First-principles data

| crystal | symmetry | system | expt. | method | remark | result |
|---|---|---|---|---|---|---|
| monoclinic RbKCaSnO<sub>4</sub> | P2/m, #10 | -1.5% biaxial strain in the (001) plane | - | PET-OMat-S (machine-learned potential) | - | strain energy E<sub>s</sub> 4.219 meV atom⁻¹; direction-averaged in-plane stress σ<sub>ip</sub> (positive for tension) -2.897 GPa |
| orthorhombic InAl<sub>4</sub>N<sub>5</sub> | Imm2, #44 | - | - | GGA-PBEsol | - | v<sub>t</sub> (polycrystal) 4.868 km/s; Debye temperature (elastic) 717.9 K |
| trigonal BaSrZn<sub>2</sub>SiGa | P3m1, #156 | on the lattice of BaSrZn2SiSn | - | GGA-PBEsol | - | electrical resistivity at 300 K 72 micro-ohm cm |
| MgZn2O3 | P3m1 | - | - | r²SCAN | - | average κ<sub>L</sub> at 300 K 36.97 W/m·K; κ<sub>L</sub> perpendicular to c at 300 K 40.70 W/m·K; lattice contribution to the c-axis thermal conductivity at 300 K 29.51 W/m·K; direction-averaged lattice contribution to the thermal conductivity at 300 K with every element isotopically pure 39.95 W/m·K |
| trigonal LiInGeF<sub>6</sub> | P312, #149 | - | - | LC-ωPBE | - | c<sub>33</sub> 43.69 GPa; c<sub>44</sub> 7.76 GPa; Poisson's ratio (Voigt–Reuss–Hill average) 0.328; aggregate compressional wave velocity V<sub>P</sub> 3.367 km/s; v<sub>t</sub> (polycrystal) 1.704 km/s; Debye temperature (elastic) 226.2 K |
| orthorhombic tantalum disilicide | Cmcm, #63 | - | - | HSE | without LO-TO splitting | highest optical phonon frequency at Γ 446 1/cm |
| trigonal Y<sub>3</sub>AsS<sub>2</sub> | P-3m1, #164 | - | - | GGA-PBEsol | - | c<sub>33</sub> 143.6 GPa; c<sub>44</sub> 81.33 GPa; ħω_p (directional average) 4.903 eV; basal-plane Drude plasma energy ħω_p 5.064 eV; c-axis Drude plasma frequency 4.565 eV; directionally averaged resistivity–mean free path product 15.89 10⁻¹⁶ Ω m² |
| marcasite-type ruthenium dinitride | - | - | - | optB88-vdW | without LO-TO splitting | highest optical phonon frequency at Γ 944 1/cm |
| monoclinic aluminum niobate | - | - | - | HISS | - | theoretical band gap 5.9 eV |
| hexagonal RbKNaSb | P6<sub>3</sub>mc, #186 | - | - | GGA-PBEsol | - | lowest optical-branch frequency at the BZ center (negative for an imaginary mode) 37.17 1/cm |
| monoclinic yttrium bromide | C2/m, #12 | - | - | r²SCAN+D3(BJ) | - | mean atomic volume 35 Å^3/atom |
| monoclinic Ag<sub>2</sub>CdSnTe<sub>3</sub>Se | Cm, #8 | - | - | HSE | - | theoretical band gap 0.5 eV |
| cubic zinc telluride | F-43m, #216 | +1.5% shear strain between [001] and [110] | - | GGA-PBEsol | - | lowest optical-branch frequency at the BZ center (negative for an imaginary mode) 180.7 1/cm |
| tetragonal Sc<sub>2</sub>AgAl | P4/mmm, #123 | on the lattice of Sc2CuAl | - | GGA-PBEsol | - | lowest optical-branch frequency at the BZ center (negative for an imaginary mode) 137.1 1/cm |
| tetragonal silica | I4/m, #87 | - | SiO2 (P3121): volume 12.56 Å³/atom (diffraction) | r²SCAN | - | mean atomic volume 9 Å^3/atom |
| rhombohedral magnesium selenide | R3m, #160 | -1.6% uniaxial strain along [1-100] | unstrained MgSe (zincblende, F-43m): band gap 4.0 eV | HSE12 | - | theoretical smallest valence-to-conduction band gap at the same k-point 3.969 eV |
| tetragonal MoRuNi<sub>2</sub> | I4/mmm, #139 | - | - | r²SCAN | - | mean atomic volume 12 Å^3/atom |
| trigonal K<sub>3</sub>ClBr<sub>2</sub> | P-3m1, #164 | at 1 GPa | - | r²SCAN | - | lowest optical-branch frequency at the BZ center (negative for an imaginary mode) 65.45 1/cm; mean electronic dielectric constant ε<sub>∞</sub> 2.443; directionally averaged long-wavelength refractive index 1.563; extraordinary minus ordinary refractive index -0.002 |
| tetragonal gallium vanadate | I-4, #82 | - | - | GAM | - | E<sub>form</sub> -1.9 eV atom⁻¹ |
| trigonal Zn<sub>2</sub>LaAs<sub>2</sub> | P-3m1, #164 | - | - | SevenNet-l3i5 (machine-learned potential) | - | E<sub>form</sub> -0.7 eV atom⁻¹ |
| D0c Pt<sub>3</sub>Al | - | - | - | HSEsol+SOC | - | theoretical band gap 0.0 eV |
| cubic Li<sub>2</sub>PtSn | F-43m, #216 | - | - | PET-MAD-S 1.6 (machine-learned potential) | without LO-TO splitting | highest optical phonon frequency at Γ 390 1/cm |
| Bi4S4ICl3 | P3m1 | - | - | PET-OMat-S+D3(BJ) (machine-learned potential) | - | E<sub>form</sub> -0.8 eV atom⁻¹ |
| tetragonal TaCuSi<sub>2</sub> | P4/nmm, #129 | on the lattice of HfCuSi2 | - | HSE | - | theoretical band gap 0.0 eV |
| orthorhombic PdB | Cmcm, #63 | - | - | r²SCAN+rVV10+SOC | - | mean atomic volume 10 Å^3/atom |
| monoclinic BaSrZn<sub>4</sub>O<sub>6</sub> | C2/m, #12 | - | - | rigid-ion Morse (force field) | - | mean atomic volume 13 Å^3/atom |
| monoclinic La<sub>4</sub>S<sub>4</sub>TeSe | C2/m, #12 | - | - | GGA-PBEsol | doubtful | hole eff. mass (directional harmonic avg.) 0.927 m_e |
| CaB2SiO6 | R-3 | - | - | HSE | - | E<sub>form</sub> -2.8 eV atom⁻¹ |
| monoclinic Sn<sub>2</sub>Si<sub>2</sub>Ge | Cm, #8 | - | - | DFT-LDA | doubtful: it includes the strain energy of another functional's geometry | energy of mixing ΔE<sub>mix</sub> (reference states: Sn<sub>2</sub>Si<sub>3</sub> and Sn<sub>2</sub>Ge<sub>3</sub>, both in space group C2/m) 5.295 meV atom⁻¹ |
| InAl2N3 | P3m1 | +1% uniaxial strain along [0001] | - | WC | - | strain energy E<sub>s</sub> 1.214 meV atom⁻¹; uniaxial stress σ (positive in tension) 3.399 GPa |
| trigonal Ca<sub>3</sub>Fe<sub>2</sub>PbO<sub>9</sub> | P-3m1, #164 | - | - | vdW-DF2 | - | theoretical band gap 0.0 eV |
| Bi2S2Se | Immm | - | - | r²SCAN | - | mean atomic volume 30 Å^3/atom |